Computed values

* rhombohedral PtTe (R-3m, #166): r²SCAN+D4 energy relative to competing phases -6 meV atom⁻¹, Fermi-level density of states 0.44 per eV per atom
* (210) orthorhombic MoRhP surface (Pnma, #62): PET-MAD, on a structure that it relaxed and DFT didn't E_ads(H) (MLIP relaxation and energy) -0.65 eV, E_ads(S) (MLIP relaxation and energy) -2.10 eV, difference in adsorption energies Ead(H) − Ead(S) predicted by an ML potential on its own relaxed structures 1.45 eV
* tetragonal K2MgBr4 (I4/mmm, #139): DFT (r2SCAN) volume per atom 32.5 Å3/atom
* (110) cubic LiMgPtIn surface (F-43m, #216): r²SCAN+rVV10 work function 4.18 eV
* cubic-phase GaN containing 10^19.1 magnesium atoms/cm³ and 10^18.7 germanium atoms/cm³, grown in 10^0 bar of hydrogen at 1400 °C (anion share 1) and subsequently heat-treated at 850 °C: r²SCAN (remark: hydrogen from H2 or its compound with the anion, whichever gives it the lower chemical potential) Fermi level at 300 K 0.0992 eV, acceptor energy level 0.127 eV
* tetragonal LaSb2O4Cl (P4/mmm, #123): DFT (r2SCAN) net spin moment 0.00 μB/atom
* trigonal ordered Cs0.25K0.75S (P-3m1, #164): r²SCAN+rVV10 volume per atom 32.0 Å3/atom
* EuF3 (P63/m): DFT (r2SCAN) mass density 6.04 g/cm^3, energy relative to competing phases 26 meV atom⁻¹, E_coh per atom 5.17 eV atom⁻¹; vs expt.: EuF3 (Pnma): density = 6.79 g/cm³
* (Li, O) defect pair in the Ga20In16N36 layer (d = 20 nm): HSE06 configuration-coordinate curves, with band edges from PBE+U shifted to HSE06 electron capture barrier height 0.0924 eV
* CuGaCl4 (P222): DFT (r2SCAN) mass density 1.98 g/cm^3, energy relative to competing phases 23 meV atom⁻¹, E_coh per atom 3.08 eV atom⁻¹
* tetragonal ordered Mg0.5Zn0.5Se (P-4m2, #115): r²SCAN+rVV10 volume per atom 23.3 Å3/atom
* (0001) rhombohedral BaCaCu3 surface (R-3m, #166): DFT (r2SCAN) surface formation energy 0.29 J/m^2
* 4H-SiC sample with 10^20.25 aluminum impurity atoms per cubic centimeter, grown at an anion share of 1 and a temperature of 2100 °C: HSE06 with charged-cell correction acceptor energy level 0.213 eV
* N,N-dimethylsilanamine at 200 °C: B3LYP-D3(BJ) saddle energies with OrbMol vibrations in transition-state theory and a hole-coating simulation log₁₀ of the saturation dose for coating the hole, in Pa·s 4.37
* (0001) trigonal NaTa3N4 surface (P-3m1, #164): DFT (PBE) work function 2.27 eV
* K3Cu8S6 (C2/m): DFT (r2SCAN) E_form -0.61 eV atom⁻¹
* Co3CuAl4 (Im-3m): DFT (r2SCAN) E_form -0.45 eV atom⁻¹
* K2CuRhCl6 (R-3), element: Cu, temperature: 600, vacancies: 0: PET-MAD corrected by rev-vdW-DF2, by classical dynamics (remark: an upper limit) log Dtr (or upper bound) for Cu in the ideal lattice at T = 600 K -6.16 log₁₀ of cm²/s, log σ_ion (or upper bound) for Cu in the ideal lattice from DFT-corrected MLIP MD at T = 600 K -2.08 S/cm
* SrIr2Ge2 (I4/mmm): DFT (r2SCAN) net spin moment 0.00 μB/atom
* tetragonal AuPS4 (I-4, #82): optB86b-vdW E_form -0.04 eV atom⁻¹
* TmTaO4 (P2/c): DFT (r2SCAN) volume per atom 11.8 Å3/atom
* monoclinic NaZnZr2F11 (C2/m, #12): DFT (r2SCAN) volume per atom 14.2 Å3/atom; vs expt.: volume = 13.96 Å³/atom (293 K, diffraction)
* Cs4Mo3O10(OH)2 (Fdd2): DFT (r2SCAN) net spin moment 0.00 μB/atom
* (111) tetragonal TiRh surface (P4/mmm, #123): r²SCAN+rVV10 work function 3.55 eV